compound & space group & system & functional & remark & result & experimental value \\
\hline
Pb4SnSe3Te2 & I4mm & +2% (001) biaxial strain & sX-LDA & - & calculated minimum direct band gap 0.578 eV & - \\
Ir4Fe & C2/m & at 8 GPa & PBEsol+DMFT & - & calculated band gap 0.00 eV & - \\
In3Se2S & P3m1 & - & HSE06+D3 & - & calculated minimum direct band gap 1.399 eV & - \\
W2Au10Zn3Pd & Amm2 & -1% biaxial strain in the (001) plane & r2SCAN & - & unit-cell edge length a 5.870 Å; b 7.569 Å; c 11.81 Å; volumetric mass density 16.70 g cm⁻³; mean distance to the closest neighbouring atom 2.762 Å; shortest Au–neighbor distance in the first coordination shell 2.743 Å & - \\
KZnCoH6 & P312 & under an applied pressure of 5 GPa & r2SCAN & - & CBM effective mass 1.24 m_e & - \\
K2IrF6 & P-3m1 & - & vdW-DF-cx & - & density of electronic states g(E) within roughly 0.2 eV on either side of the Fermi level 0.818 states/eV per atom; near-E_F spin polarization -96.27 %; maximum local spin moment 0.653 μB & - \\
GaAl4P5 & I-4m2 & on the lattice of GaAl4As5 & PBEsol & - & incompressibility 51 GPa & - \\
Ti3Ni4 & R-3 & under an applied pressure of 9 GPa & r2SCAN & - & density of electronic states g(E) within roughly 0.4 eV on either side of the Fermi level 0.755 states/eV per atom & - \\
V2Ni & I4/mcm & - & PET-OMat-S (machine-learned potential) & - & C44 76.13 GPa; isotropic Poisson ratio (VRH) 0.340; longitudinal sound speed in the polycrystalline material 6.412 km/s; transverse sound velocity v_t of the polycrystalline aggregate 3.156 km/s; θ_D from the mean sound velocity 450.3 K & - \\
CoAl6Ge2 & P-6 & [11-20] axis strained uniaxially by -4.5% & M06-SX & - & density of electronic states g(E) within roughly 0.2 eV on either side of the Fermi level 0.240 states/eV per atom & - \\
Au2ZnSiS3Se & Cm & - & PET-OMat-S (machine-learned potential) & - & incompressibility 16 GPa & - \\
TiCo6Ge6 & P6/mmm & - & OFR2 & - & calculated band gap 0.00 eV & - \\
VCuTe2 & P21/m & ↑↓↑↓ spin order & PBEsol & - & maximum local spin moment 1.518 μB; energy relative to the ferromagnetically initialized solution 67.38 meV per V atom; density of electronic states g(E) within roughly 0.4 eV on either side of the Fermi level 0.720 states/eV per atom & - \\
LaFe2C2 & I4/mmm & - & PET-OMat-S (machine-learned potential) & - & formation energy -0.27 eV/atom & - \\
CoNiSi4 & Pmmn & -3% (100) biaxial strain & PBEsol & - & calculated band gap 0.00 eV & - \\
TiMnO3-II & - & - & r2SCAN & - & unit-cell edge length a 5.176 Å; c 13.81 Å; volumetric mass density 4.690 g cm⁻³; mean distance to the closest neighbouring atom 1.916 Å; shortest O–neighbor distance in the first coordination shell 1.871 Å; d_max from O to its first coordination shell 2.245 Å & a = 5.205, c = 13.7 Å, density 4.68 g/cm³ (LiNbO3 structure (MnTiO3-II)) \\
Sc6Sn2S & P-3m1 & - & WC & doubtful: it includes the strain energy of another functional's geometry & formation energy -0.82 eV/atom & - \\
CrHfTaC3 & Imm2 & - & r2SCAN & - & net magnetic moment μ 0.42 μ_B/atom & - \\
Ta3Si5Ge & C2 & - & r2SCAN & - & formation energy -0.40 eV/atom & - \\
NbPt5Zn2 & I4/mmm & -2% (001) biaxial strain & MS-PBEl & - & density of electronic states g(E) within roughly 0.2 eV on either side of the Fermi level 0.384 states/eV per atom & - \\
SnSi4C & Imm2 & -3.6% (001) biaxial strain & LDA & - & volume 17.0 Å3/atom & - \\
Pt3Ni2CuAl6 & Cmmm & - & vdW-DF-C09 & - & density of electronic states g(E) within roughly 0.4 eV on either side of the Fermi level 0.353 states/eV per atom & - \\
MgBeZn2O4 & I-42m & - & HSE06 & - & formation energy -2.14 eV/atom & - \\
Cd2BiSbO6 & R-3 & - & B3PW91 & - & calculated band gap 3.75 eV & - \\